Q: What does PBEsol give for MgAg3 (space group I4/mmm)?
A: The lattice parameter a is 4.068 Å and the cell parameter along the c axis is 8.196 Å.

Task: estimate the PBEsol result for PbZnO2 (space group P4/nmm) (under +2% of biaxial strain in the (001) plane (on the ordered crystal's own axes)).
Answer: lattice parameter a 4.060 Å and cell parameter along the c axis 8.738 Å

Task: estimate the LDA result for TaV2N3 (space group P-6m2, no. 187).
Answer: lattice parameter a 2.785 Å and cell parameter along the c axis 8.070 Å

Task: estimate the PBE result for Pd on the Pt site in L10 PtZn (space group P4/mmm, no. 123) (12.5% Pd substitution).
Answer: lattice parameter a 2.883 Å, cell parameter along the c axis 3.509 Å, average distance from the dopant site to its 12 nearest neighbors 2.752 Å and relative change in mean atomic volume -0.238 %

Q: What does r2SCAN give for ordered Ge0.0625Si0.9375 (space group Amm2, no. 38)?
A: The lattice parameter a is 7.717 Å, the cell parameter along the b axis is 7.711 Å and the cell parameter along the c axis is 10.89 Å.

Task: estimate the PBE+D3(BJ) result for I substituting for Te (next to 1 Bi, 2 Sb and 3 Te) in BiSbSeTe2 (space group Pm) (12.5% I).
Answer: lattice parameter a 7.430 Å, cell parameter along the b axis 4.310 Å, cell parameter along the c axis 10.10 Å, average distance from the dopant site to its 6 nearest neighbors 3.400 Å and relative change in mean atomic volume 1.823 %

Q: What does PBEsol give for Y2Sc2InN5 (space group I4mm, no. 107)?
A: The lattice parameter a is 3.306 Å, the cell parameter along the c axis is 23.40 Å, the density ρ is 5.876 g/cm³, the mean nearest-neighbor separation is 2.262 Å and the shortest interatomic distance is 2.180 Å.

Task: estimate the PBE result for C54-titanium disilicide.
Answer: lattice parameter a 4.802 Å, cell parameter along the b axis 8.258 Å and cell parameter along the c axis 8.568 Å
Measurements on it find a = 4.8, b = 8.268, c = 8.552 Å (diffraction, on the paper's own axes).

Q: What does PBE+D3(BJ) give for Cl on the S site in Sb2SSeTe (space group R3m, no. 160) (-1.5% biaxial strain in the (0001) plane, 1/7 doping)?
A: The lattice parameter a is 3.997 Å, the cell parameter along the c axis is 28.99 Å, the average distance from the dopant site to its 6 nearest neighbors is 3.013 Å and the relative change in mean atomic volume is 1.048 %.

Q: What does LDA give for indium nitride?
A: The lattice parameter a is 3.503 Å and the cell parameter along the c axis is 5.664 Å.
Experimentally, InN (P63mc) has a = 3.533, c = 5.693 Å (hexagonal).

Q: What does PBEsol give for P on the O site (site 1 of 2) in manganese chromite (space group I4_1md, no. 109) (1 of 16 replaced)?
A: The lattice parameter a is 6.006 Å, the cell parameter along the c axis is 8.215 Å, the average distance from the dopant site to its 4 nearest neighbors is 2.233 Å and the relative change in mean atomic volume is 2.409 %.

Task: estimate the PBE result for ordered Cd0.5Hg0.5Te (space group R3m, no. 160).
Answer: lattice parameter a 4.697 Å and cell parameter along the c axis 22.99 Å

Q: What does PBE+D3(BJ) give for ordered W0.5Mo0.5S2 (space group R3m, no. 160)?
A: The lattice parameter a is 3.154 Å and the cell parameter along the c axis is 36.05 Å.

Task: estimate the PBE result for Mn substituting for Co (next to 6 Co, 1 Ge and 6 Si) in Co4GeSi3 (space group R3) (1 in 16).
Answer: lattice parameter a 6.346 Å, cell parameter along the c axis 7.835 Å, average distance from the dopant site to its 13 nearest neighbors 2.578 Å and relative change in mean atomic volume 0.546 %

Q: What does PBE+D3(BJ) give for P on the S site (site 3 of 3) in ordered SnS1.5Se0.5 (space group P3m1, no. 156) (1 of 12 replaced)?
A: The lattice parameter a is 3.696 Å, the cell parameter along the c axis is 11.83 Å, the average distance from the dopant site to its 3 nearest neighbors is 2.586 Å and the relative change in mean atomic volume is -0.290 %.

Q: What does PBE give for ordered SnS0.4Se0.6 (space group R-3m, no. 166)?
A: The lattice parameter a is 4.226 Å, the cell parameter along the c axis is 51.73 Å, the density ρ is 5.571 g/cm³, the mean nearest-neighbor separation is 2.980 Å and the shortest interatomic distance is 2.941 Å.

Task: estimate the PBE+D3(BJ) result for Cl on the Se site (site 3 of 4) in ordered W0.75Mo0.25Se2 (space group Pmm2, no. 25) (1 of 16 replaced).
Answer: lattice parameter a 3.263 Å, cell parameter along the b axis 12.75 Å, cell parameter along the c axis 5.652 Å, average distance from the dopant site to its 3 nearest neighbors 2.498 Å and relative change in mean atomic volume -1.219 %

Q: What does PBE give for Mo6C5 (space group C2/m, no. 12)?
A: The lattice parameter a is 5.356 Å, the cell parameter along the b axis is 9.334 Å, the cell parameter along the c axis is 5.313 Å, the density ρ is 8.442 g/cm³, the mean nearest-neighbor separation is 2.077 Å and the conventional-cell β is 109.7 deg.

Task: estimate the PBEsol result for ilmenite-type magnesium metastannate.
Answer: lattice parameter a 5.279 Å, cell parameter along the c axis 14.10 Å, density ρ 5.593 g/cm³, mean nearest-neighbor separation 2.045 Å and shortest interatomic distance 2.041 Å
In experiments on MgSnO3 (R-3), a = 5.234 Å (rhombohedral).

Q: What does PBE give for Bi on the Si site (site 3 of 3) in ordered SnGe0.5Si1.5N4 (space group Pm, no. 6) (1 of 6 replaced)?
A: The lattice parameter a is 8.323 Å, the cell parameter along the b axis is 3.203 Å, the cell parameter along the c axis is 8.268 Å, the average distance from the dopant site to its 4 nearest neighbors is 2.162 Å and the relative change in mean atomic volume is 7.382 %.

Task: estimate the PBE result for Al substituting for Ga in CdGa2 (space group P-3m1) (1 in 18).
Answer: lattice parameter a 3.174 Å, cell parameter along the c axis 6.982 Å, average distance from the dopant site to its 12 nearest neighbors 2.999 Å and relative change in mean atomic volume -0.175 %

Task: estimate the PBE result for MnZrO3 (space group R3c, no. 161) (remark: not the ground state).
Answer: lattice parameter a 5.431 Å, cell parameter along the c axis 14.57 Å, density ρ 5.199 g/cm³, mean nearest-neighbor separation 2.072 Å and mean Zr–neighbor distance (6 nearest neighbors) 2.126 Å

Task: estimate the PBEsol result for Si on the In site (site 2 of 3) in ordered InP0.6As0.4 (space group I-4m2, no. 119) (20% Si substitution).
Answer: lattice parameter a 4.210 Å, cell parameter along the c axis 28.24 Å, average distance from the dopant site to its 4 nearest neighbors 2.381 Å and relative change in mean atomic volume -5.360 %

Q: What does PBE give for Ga on the Si site in fluorite-type cobalt disilicide (1 of 16 replaced)?
A: The lattice parameter a is 5.394 Å, the average distance from the dopant site to its 4 nearest neighbors is 2.392 Å and the relative change in mean atomic volume is 1.249 %.

Task: estimate the r²SCAN+D3(BJ) result for As on the S site (site 2 of 3) in TaWS3Se (space group P3m1, no. 156) (1 of 12 replaced).
Answer: lattice parameter a 3.296 Å, cell parameter along the c axis 12.36 Å, average distance from the dopant site to its 3 nearest neighbors 2.526 Å and relative change in mean atomic volume 0.486 %

Q: What does PBE give for ordered Sr0.5Ca0.5CuSb (space group P-3m1, no. 164)?
A: The lattice parameter a is 4.504 Å, the cell parameter along the c axis is 8.515 Å, the density ρ is 5.530 g/cm³, the mean nearest-neighbor separation is 2.847 Å and the shortest interatomic distance is 2.602 Å.

Task: estimate the PBE result for VSiC2 (space group P3m1, no. 156).
Answer: lattice parameter a 3.127 Å, cell parameter along the c axis 10.42 Å, density ρ 3.877 g/cm³, mean nearest-neighbor separation 1.910 Å and shortest interatomic distance 1.892 Å

Task: estimate the PBEsol result for KLuF4 (space group R-3m).
Answer: lattice parameter a 3.865 Å and cell parameter along the c axis 20.69 Å

Q: What does PBEsol give for Ag on the Pb site (next to 6 S) in ordered PbS0.6Se0.4 (space group R-3m, no. 166) (20% Ag substitution)?
A: The lattice parameter a is 4.143 Å, the cell parameter along the c axis is 49.76 Å, the average distance from the dopant site to its 6 nearest neighbors is 2.716 Å and the relative change in mean atomic volume is -7.834 %.

Q: What does PBE give for Zn on the Cu site in CuAg3Cl4 (space group P-43m, no. 215) (1 of 4 replaced)?
A: The lattice parameter a is 5.921 Å, the average distance from the dopant site to its 4 nearest neighbors is 2.336 Å and the relative change in mean atomic volume is 1.681 %.

Task: estimate the r2SCAN result for BeZrB (space group P-6m2, no. 187).
Answer: lattice parameter a 3.413 Å, cell parameter along the c axis 3.495 Å, density ρ 5.231 g/cm³, mean nearest-neighbor separation 2.192 Å and shortest interatomic distance 1.970 Å

Task: estimate the PBEsol result for S on the Sb site (next to 3 Ga and 1 In) in ordered In0.5Ga0.5As0.5Sb0.5 (space group Pm, no. 6) (25% S substitution).
Answer: lattice parameter a 6.044 Å, cell parameter along the b axis 4.276 Å, cell parameter along the c axis 8.582 Å, average distance from the dopant site to its 4 nearest neighbors 2.537 Å and relative change in mean atomic volume -2.230 %